AuInSe2 [#166] / SevenNet-l3i5 (machine-learned potential) / average volume per atom: 22.9 A^3/atom
zinc-blende SrO [#216] / MACE-MPA-0 (machine-learned potential) / average volume per atom: 22.7 A^3/atom [observed: SrO (Fm-3m): volume = 17.01 Å³/atom (diffraction)]